{"formula": "ScGeBO5", "sg": "C2/c", "xc": "r2SCAN+rVV10", "volume per atom [Å3/atom]": 9.0}
{"formula": "La6VN", "sg": "P4/nmm, no. 129", "xc": "DFT (r2SCAN)", "volume per atom [Å3/atom]": 31.2}
{"formula": "LaTiAs2", "sg": "Cmcm, no. 63", "xc": "r2SCAN+rVV10", "volume per atom [Å3/atom]": 23.3}
{"formula": "Hf3Fe6H8", "sg": "I41/a", "xc": "DFT-PBEsol", "volume per atom [Å3/atom]": 8.4}
{"formula": "HfWO5", "sg": "P21/c", "xc": "r2SCAN+rVV10", "volume per atom [Å3/atom]": 12.0}
{"formula": "Fe8O9(OH)6", "sg": "C2/m, no. 12", "xc": "r2SCAN+U+rVV10", "volume per atom [Å3/atom]": 9.2}
{"formula": "Ti4C", "sg": "Cmmm, no. 65", "xc": "DFT (r2SCAN)", "volume per atom [Å3/atom]": 15.1}
{"formula": "monoclinic TlGaSe2", "sg": "C2/c", "xc": "DFT (r2SCAN)", "volume per atom [Å3/atom]": 28.6, "measured": "volume 28.00 Å³/atom (diffraction)"}
{"formula": "La2HfO5", "sg": "Cmc21", "xc": "DFT (r2SCAN)", "volume per atom [Å3/atom]": 14.3}
{"formula": "Li2NiMn2AlO8", "sg": "C2/m, no. 12", "xc": "DFT (r2SCAN)", "volume per atom [Å3/atom]": 9.3}
{"formula": "FeAl3Si2", "sg": "Pbcn, no. 60", "xc": "DFT (r2SCAN)", "volume per atom [Å3/atom]": 14.2}
{"formula": "V2SiO6", "sg": "Cm, no. 8", "xc": "r2SCAN+U", "volume per atom [Å3/atom]": 10.7}
{"formula": "Hf5Nb7TeS5", "sg": "P4mm, no. 99", "xc": "DFT (r2SCAN)", "volume per atom [Å3/atom]": 18.7}
{"formula": "LiPb4MnTa5S11", "sg": "R3m, no. 160", "xc": "r2SCAN+rVV10", "volume per atom [Å3/atom]": 20.3}
{"formula": "ZnMnO2", "sg": "Cm, no. 8", "xc": "r2SCAN+U", "volume per atom [Å3/atom]": 12.6}
{"formula": "Cu6ZnSn", "sg": "R-3m", "xc": "DFT (r2SCAN)", "volume per atom [Å3/atom]": 13.0}
{"formula": "AgZn5C3", "sg": "Pmc21, no. 26", "xc": "DFT (r2SCAN)", "volume per atom [Å3/atom]": 13.2}
{"formula": "CaCu2O2", "sg": "I41/amd", "xc": "r2SCANh", "volume per atom [Å3/atom]": 13.0}
{"formula": "WMo2N3", "sg": "Amm2", "xc": "DFT (r2SCAN)", "volume per atom [Å3/atom]": 10.9}
{"formula": "ErMo3", "sg": "R-3m, no. 166", "xc": "DFT (r2SCAN)", "volume per atom [Å3/atom]": 19.0}
{"formula": "Na2ZrS3", "sg": "C2/m, no. 12", "xc": "r2SCANh", "volume per atom [Å3/atom]": 21.0}
{"formula": "Ni4Pd4H", "sg": "C2/m, no. 12", "xc": "DFT (r2SCAN)", "volume per atom [Å3/atom]": 11.9}
{"formula": "YCr2As3", "sg": "P21/m, no. 11", "xc": "r2SCAN+rVV10", "volume per atom [Å3/atom]": 19.1}
{"formula": "Sr5CoP4", "sg": "Cmcm, no. 63", "xc": "DFT (r2SCAN)", "volume per atom [Å3/atom]": 31.2}